Compound; Symmetry; Case; Theory; Remark; Result; expt.
InGaO3; R-3; +3.6% biaxial strain in the (0001) plane; GGA-PBE; -; mean in-plane stress, positive in tension 11.40 GPa; -
AlGaScN3; No. 156; -; GGA-PBEsol; -; static dielectric constant 38.2; -
half-Heusler titanium cobalt antimonide; -; under 2 GPa pressure; GGA-PBEsol; -; volume 16.2 Å³ per atom; -
Ga2AlPtEu; No. 44; -; GGA-PBEsol; -; "density of states at the Fermi level 0.681 states/eV per atom; spin polarisation near the Fermi level 41.09 %; largest spin moment on one atom 6.646 μB"; -
ordered AuCuIn0.5Al0.5; No. 187; -; PET-OMat-S (machine-learned potential); without LO-TO splitting; highest zone-center phonon 224 cm⁻¹; -
GeSc2TeS3; No. 44; +3.6% biaxial strain parallel to (001), zero out-of-plane strain; LDA; -; theoretical band gap 0.00 eV; -
ordered Ga0.5Al0.5P0.5Sb0.5; No. 156; -; GGA-PBE; -; bulk modulus 55 GPa; -
CoFeIrSi; No. 216; -; MACE-MPA-0 (machine-learned potential); -; bulk modulus 245 GPa; -
LaMnSi2; Cmcm; +3.6% biaxial strain in the (100) plane, other dimensions held; LAK; -; magnetic moment 0.86 μB per atom; LaMnSi2 (Cmcm): net moment = 0.45 μB/atom (extrapolated to infinite field, at 4.2 K, by magnetic measurements, on a polycrystal)
NbVC2; No. 187; biaxially strained by -3% in the (0001) plane; GGA-PBEsol; -; strain normal to the (0001) plane 3.012 %; -
ordered Mg0.5Zn0.5O; No. 156; biaxially strained by +1.5% in the (0001) plane; GGA-PBE; -; static dielectric constant 8.2; -
VTa3Te8; No. 156; -; revTPSS; doubtful: it includes the strain energy of another functional's geometry; formation energy -0.34 eV per atom; -
Pt2Si3; No. 194; +1.6% biaxial strain parallel to (0001), zero out-of-plane strain; GGA-PBE; -; theoretical band gap 0.00 eV; -
MgB2Si2; No. 58; -; r²SCAN; -; "density 2.469 g/cm³; mean distance to the nearest neighbour 2.087 Å; lattice constant a 5.631 Å; lattice constant b 7.175 Å; lattice constant c 3.399 Å; mean distance from the Si site to its 3 nearest neighbours 1.984 Å"; -
LiAsCr4O8; No. 44; -; r²SCAN; doubtful; hole mass (harmonic mean over directions) 1.777 m_e; -
BN; P-6m2; at 0.5 GPa; rev-vdW-DF2; -; change in volume -1.366 %; -
FeLi2P2S6; No. 149; +1.5% biaxial strain parallel to (0001), zero out-of-plane strain; GGA-PBEsol; -; magnetic moment 0.36 μB per atom; -
NiRu2Al3; P-3m1; -; r²SCAN; doubtful: it includes the strain energy of another functional's geometry; formation energy -0.77 eV per atom; -
GaMo4Se8; No. 216; -; GGA-PBEsol; doubtful; density of states within about 0.4 eV of the Fermi level 0.379 states/eV per atom; -
TaVC2; No. 123; -; GGA-PBEsol; -; lowest optical phonon at the zone centre (negative if imaginary) 204.9 cm⁻¹; -
InTlAsBr; No. 69; -; GGA-PBEsol; -; volume 27.8 Å³ per atom; -
ordered Si0.5Ge0.5; No. 156; under 2 GPa pressure; Tersoff (force field); without LO-TO splitting; highest zone-center phonon 520 cm⁻¹; Si0.5Ge0.5 (diamond-type random alloy, Fd-3m): highest zone-centre phonon = 490 cm⁻¹ (film, 300 K, Raman scattering)
Hf2LaKO6; No. 38; -; HSE; -; theoretical band gap 5.10 eV; -
ScAl3N4; Cm; Cm order with 46% unlike pairs; GGA-PBE; -; "density 3.264 g/cm³; mean distance to the nearest neighbour 1.929 Å; lattice constant a 10.14 Å; lattice constant b 6.491 Å; lattice constant c 7.570 Å; β of the conventional cell 132.0 °"; -